{"compound": "Ba2Ag", "space_group": "I4/mmm", "method": "MACE-MPA-0 (machine-learned potential)", "bulk modulus [GPa]": 15}
{"compound": "IrPt", "space_group": "R-3m", "system": "(10-11) surface, 7.1 Å film", "method": "optB88-vdW", "remark": "doubtful: it includes the strain energy of another functional's geometry", "surface formation energy [J m⁻²]": 2.56}
{"compound": "Sb2Se2Te", "space_group": "No. 166", "system": "substitutional tungsten on the antimony site (W(Sb)), site fraction 1/14", "method": "rVV10", "substitutional energy [eV]": 1.53}
{"compound": "Na2TeI6", "space_group": "R-3", "method": "HSE06+D3", "elastic stiffness constant C44 [GPa]": 2.98, "Poisson's ratio (Voigt–Reuss–Hill average)": 0.251}
{"compound": "Al3As2GaP2", "space_group": "No. 160", "system": "neutral copper in an interstitial position (Cu(i)), supercell size: 32 atoms, reference: pure elements", "method": "AM05", "remark": "doubtful: it includes the strain energy of another functional's geometry", "ΔE_f [eV]": 1.72}
{"compound": "MgTe2", "space_group": "Pnnm", "system": "(010) surface, 14.1 Å film", "method": "PBEsol", "CBM depth below vacuum [eV]": 4.11}
{"compound": "AuIn3Rh2Y3", "space_group": "No. 157", "system": "neutral missing rhodium atom (v(Rh)), supercell size: 27 atoms, reference: pure elements", "method": "SCAN+rVV10", "remark": "doubtful: it includes the strain energy of another functional's geometry", "ΔE_f [eV]": 1.69}
{"compound": "In6AlPSb6", "space_group": "P1", "system": "neutral Al-on-Sb antisite (site 4 of 6), 28-atom cell, from the pure elements", "method": "optB88-vdW", "remark": "doubtful: it includes the strain energy of another functional's geometry", "ΔE_f [eV]": 1.40}
{"compound": "AgDySb2", "space_group": "No. 129", "method": "HISS", "net magnetic moment μ [μB per atom]": 1.24, "experiment": "saturation moment per atom = 2.525 μB (in a saturating field, in the basal plane, 2 K, magnetisation)"}
{"compound": "HfO8V3", "space_group": "No. 47", "method": "optPBE-vdW", "electronic DOS in a window of about ±0.4 eV centered on the Fermi energy [states/eV per atom]": 0.554, "electron spin polarization in an energy window around E_F [%]": 97.46, "largest local magnetic moment (spin contribution) [Bohr magnetons]": 1.104}
{"compound": "Al4As7Ga4Sb", "space_group": "No. 8", "system": "neutral missing gallium atom (v(Ga)) (site 2 of 4), supercell size: 32 atoms, reference: pure elements", "method": "LDA", "remark": "doubtful: it includes the strain energy of another functional's geometry", "ΔE_f [eV]": 2.80}
{"compound": "MgHgS2", "space_group": "R-3m", "system": "Sb substituting for S, 1 in 14", "method": "WC", "remark": "doubtful: it includes the strain energy of another functional's geometry", "substitutional energy [eV]": 2.92}
{"compound": "CoMnNi2Pt2", "space_group": "No. 10", "method": "r²SCAN", "shortest nearest-neighbor distance [Å]": 2.574}
{"compound": "La3Y12Sc", "space_group": "P4/mmm", "method": "vdW-DF-C09", "electronic DOS in a window of about ±0.4 eV centered on the Fermi energy [states/eV per atom]": 1.529}
{"compound": "CuInTe2", "space_group": "No. 160", "system": "neutral antisite tellurium on the indium sublattice (Te(In)), 28-site supercell", "method": "HSE06", "electronic DOS in a window of about ±0.4 eV centered on the Fermi energy [states/eV per atom]": 0.217}
{"compound": "Cu3NiSe2Te2", "space_group": "No. 35", "method": "TM", "electronic DOS in a window of about ±0.4 eV centered on the Fermi energy [states/eV per atom]": 0.728, "energy of mixing ΔE_mix (reference states: Cu3NiTe4 and Cu3NiSe4, both in space group P-43m) [meV/atom]": -7.388}
{"compound": "Sc5CSe4", "space_group": "I4/m", "system": "Cl substituting for Se, 1 in 12", "method": "LDA", "electronic DOS in a window of about ±0.4 eV centered on the Fermi energy [states/eV per atom]": 0.503}
{"compound": "B7N5P2", "space_group": "No. 160", "method": "r²SCAN", "electronic DOS in a window of about ±0.4 eV centered on the Fermi energy [states/eV per atom]": 0.051}
{"compound": "Al3GaInSb5", "space_group": "No. 8", "method": "evGW0@r2SCAN", "median ħω of optical transitions [eV]": 4.236}
{"compound": "Co3GaHf3", "space_group": "No. 63", "system": "neutral antisite hafnium on the gallium sublattice (Hf(Ga)), supercell size: 42 atoms, reference: pure elements", "method": "MACE-MPA-0 (machine-learned potential)", "ΔE_f [eV]": 0.98}
{"compound": "Co2NiW", "space_group": "No. 123", "system": "neutral missing cobalt atom (v(Co)), supercell size: 32 atoms, reference: pure elements", "method": "optB88-vdW", "remark": "doubtful: it includes the strain energy of another functional's geometry", "ΔE_f [eV]": 1.85}
{"compound": "NdRu2Ge2", "space_group": "I4/mmm", "system": "(100) surface, 8.4 Å film", "method": "vdW-DF2", "work function φ [eV]": 4.09}
{"compound": "S4SnTe", "system": "neutral antisite tellurium on the sulfur sublattice (Te(S)) (next to 1 Sn and 2 Te) in a sheet, supercell size: 36 atoms, reference: pure elements", "method": "r²SCAN", "ΔE_f [eV]": 0.31}
{"compound": "Hf5Pt3", "space_group": "No. 193", "system": "neutral native hafnium interstitial (Hf(i)), 32-site supercell", "method": "r²SCAN", "remark": "doubtful: the result may have an error that comes from the set-up or the analysis", "maximum host-atom displacement [Å]": 1.927}